Calculated properties

Formula & Space group & System & experimental value & Method & Remark & Result \\
\hline
Ti3ZrS3Se5 & Cm & at 2 GPa & - & r2SCAN+D3(BJ) & - & V/N 20.7 Å³ per atom \\
SrTaNO2 & Pmc21 & +2% uniaxial strain along [010], other dimensions held & unstrained SrTaNO2 (perovskite, I4/mcm): optical gap = 2.1 eV (powder, from absorption onset wavelength, diffuse reflectance) & hybrid DFT (HSE06) & - & calculated band gap 2.37 eV \\
Co2AuSn & P4/mmm & +2% biaxial strain in the (100) plane, other dimensions held & - & DFT (PBEsol) & without LO-TO splitting & ω$_{max}$(Γ) 217 1/cm \\
Rb$_2$K$_2$AgAuSb$_2$ & Pm & - & - & PET-MAD-S 1.6 (machine-learned potential) & - & K$_0$ 18 GPa \\
IF$_5$ & Cmc2$_1$ & +1% biaxial strain parallel to (001) & unstrained IF5 (C2/c): volume = 15.91 Å³/atom (diffraction) & rev-vdW-DF2 & - & V/N 16.9 Å³ per atom \\
CaCuO2 & P21/m & - & - & r2SCAN+D3(BJ) & - & V/N 12.2 Å³ per atom \\
V$_3$B$_2$ & P4/mbm & - & volume = 10.02 Å³/atom (diffraction) & DFT (r2SCAN) & - & V/N 9.8 Å³ per atom \\
Y2FeC & Immm & - & - & SOGGA & - & V/N 19.9 Å³ per atom \\
rutile NiF$_2$ & P4$_2$/mnm & - & ordered moment = 1.99 μB (for Ni, at a low temperature) & PBEsol+U & not the ground state & harmonic mean of the directional hole effective masses 2.029 m_0; highest spin moment of any atom 1.787 μB \\
NaCl-type RaO & - & - & - & DFT (r2SCAN) & - & Hill shear modulus 32.52 GPa; E$_{VRH}$ 84.21 GPa; C11 117.9 GPa; C12 43.69 GPa; C44 29.78 GPa \\
Al$_6$C$_3$N$_2$ & R-3m & - & - & mTASK & doubtful: the gap is so narrow that the bands may be crossed or inverted & calculated direct gap E$_g$,dir 0.930 eV \\
Ba$_3$Ga$_2$O$_6$ & I4/mmm & - & - & SevenNet-l3i5+D3(BJ) (machine-learned potential) & - & V/N 15.8 Å³ per atom \\
Sc$_2$AsTe & R-3m & +2% strain applied along the [11-20] axis & - & DFT (r2SCAN) & - & electronic density of states near the Fermi level (within about 0.2 eV) 0.482 states/eV per atom; ⟨v$_F$⟩ 4.528 10⁵ m/s; total energy per atom referenced to zero strain 3.311 meV atom⁻¹; axial stress under uniaxial loading (tensile positive) 2.242 GPa \\
V$_2$PdPtGe$_2$ & Pmc2$_1$ & - & - & rev-vdW-DF2 & not the ground state & electronic density of states near the Fermi level (within about 0.4 eV) 0.809 states/eV per atom; spin polarization near the Fermi level 32.50 %; highest spin moment of any atom 0.946 μB \\
Li$_4$RhO$_4$ & I4/m & - & - & DFT (r2SCAN) & - & K$_0$ 69 GPa \\
Cr$_2$AlInSe$_6$ & Cm & AFM, alternating (001) planes & - & TM & - & highest spin moment of any atom 3.000 μB \\
BaSrCaRuO$_6$ & F-43m & - & - & OFR2 & not the ground state & electronic density of states near the Fermi level (within about 0.2 eV) 0.441 states/eV per atom; spin polarization near the Fermi level 94.27 %; highest spin moment of any atom 1.273 μB \\
PS3F & Pc & +1.2% biaxial strain in the (100) plane & - & HSE06+D3 & - & calculated direct gap E$_g$,dir 3.469 eV; harmonic mean of the directional hole effective masses 1.395 m_0 \\
ferroelectric thiourea (CH$_4$N$_2$S) & - & - & a = 8.519 Å (123 K, diffraction, on the paper's own axes) & HSE06+D3 & - & cell parameter a 8.456 Å; b-axis lattice constant 5.492 Å; c lattice constant 7.520 Å; ρ$_{calc}$ 1.448 g/cm3; avg. NN distance r$_{NN}$ 1.139 Å \\
Nb$_3$Cu & Cmmm & - & - & AM05 & - & calculated band gap 0.00 eV \\
Pb$_2$TiO$_4$ & I4/mmm & at 3 GPa & - & RS-DDH & - & calculated band gap 2.27 eV \\
CoNi$_4$Si$_{10}$ & C2/m & - & - & DFT-LDA & doubtful: it includes the strain energy of another functional's geometry & formation energy per atom -0.43 eV atom⁻¹ \\
Li3AsSSe3 & Cm & - & - & PET-OMat-S (machine-learned potential) & - & Hill shear modulus 9.49 GPa; E$_{VRH}$ 25.44 GPa; Poisson's ratio ν$_H$ in the Hill approximation 0.340; longitudinal sound velocity v$_l$ (polycrystalline) 3.484 km s⁻¹; polycrystalline transverse sound velocity 1.716 km s⁻¹; θ$_D$^el 200.3 K \\
RuPdNi$_2$B$_2$ & Fmm2 & - & - & hybrid DFT (HSE06) & doubtful: the average over energy may be far from the value at the Fermi level itself, and can even change the other way & electronic density of states near the Fermi level (within about 0.2 eV) 0.302 states/eV per atom \\
Ag$_2$HgGeS$_2$Te$_2$ & Aem2 & - & - & DFT (PBEsol) & - & E$_{onset}$ (α = 10 μm⁻¹) 1.160 eV; R at 589 nm 32.96 %; optical constant n at 589 nm 3.234; optical constant n at 193 nm 1.623; k at 193 nm 1.945 \\
Sc$_4$In$_3$N$_7$ & I4/mmm & at 6 GPa & - & DFT-LDA & - & harmonic mean of the directional hole effective masses 0.485 m_0 \\
Sc$_2$V$_2$AsP$_3$O$_{16}$ & Cm & ferromagnetically ordered & - & DFT (PBEsol) & - & magnetic moment per atom 0.17 μ_B/atom \\
LiNbOsSn & F-43m & - & - & r2SCANh & - & calculated band gap 1.01 eV \\
CaFeIrGe$_2$ & I-4m2 & - & - & BEEF-vdW & - & formation energy per atom -0.43 eV atom⁻¹ \\
Nb$_8$Co$_4$SnSb$_3$ & Cm & -1.2% biaxial strain parallel to (100) & - & DFT (r2SCAN) & - & longest Sb–neighbour distance in the first coordination sphere 2.921 Å; (100) out-of-plane strain 0.768 % \\
Eu$_2$O$_2$Se & P-3m1 & - & - & OFR2 & - & calculated band gap 0.00 eV \\
NiAuSn & F-43m & - & - & SevenNet-0 (machine-learned potential) & - & lowest zone-center optical phonon frequency (negative if imaginary) 58.92 1/cm \\